{"compound": "La3InO6", "space_group": "Cmc21", "method": "r2SCAN+rVV10", "volume [Å³/atom]": 16}
{"compound": "higher manganese silicide Mn4Si7", "method": "HSE", "calculated band gap [eV]": 0.9, "experiment": "band gap = 0.6 eV (from intrinsic conduction above 500 C, compositions MnSi1.73 to MnSi1.75)"}
{"compound": "Fe11Os5", "space_group": "P4/mmm", "system": "(210) surface", "method": "r²SCAN", "surface energy [J/m2]": 3.0}
{"compound": "orthorhombic lanthanum gallate", "space_group": "Pnma", "method": "HSEsol", "net magnetic moment [μB/atom]": 0.0}
{"compound": "TiAg2Tl2S4", "space_group": "P42/mcm", "method": "HSE06 with spin-orbit coupling", "excess of the least direct gap over the band gap by HSE06 with spin-orbit coupling [eV]": 0.54, "narrowing of HSE06's band gap by spin-orbit coupling [eV]": 0.13}
{"compound": "(0001) InScTe2 surface", "space_group": "R-3m", "method": "r²SCAN", "surface energy [J/m2]": 0.1}
{"compound": "Ba2IrO5", "space_group": "Pnma", "method": "r²SCAN", "shear modulus [GPa]": 48, "Young's modulus [GPa]": 123}
{"compound": "(010) GaHo surface", "space_group": "Cmcm", "method": "r²SCAN", "remark": "on (010), N next to Ho, H to Ga and Ho", "barrier to splitting adsorbed NH3 in r2SCAN [eV]": 0.83, "energy of NH3's fragments side by side in r2SCAN [eV]": -1.38, "transition-state energy for splitting NH3 in r2SCAN [eV]": -0.133}
{"compound": "Tl2ZrB2O6", "space_group": "R-3m", "method": "r²SCAN", "formation energy [eV/atom]": -2.5}
{"compound": "AgCO2", "space_group": "P21/c", "method": "r²SCAN", "volume [Å³/atom]": 12, "experiment": "volume = 12.44 Å³/atom (300 K, diffraction)"}
{"compound": "PdCo2Te6", "space_group": "P-31m", "method": "r2SCAN+rVV10", "exfoliation energy [meV/Å²]": 38.7}
{"compound": "Ga3AlP4", "space_group": "P-43m", "system": "neutral Ga vacancy", "method": "r²SCAN", "change of the net moment by a vacancy [μB]": 2.71}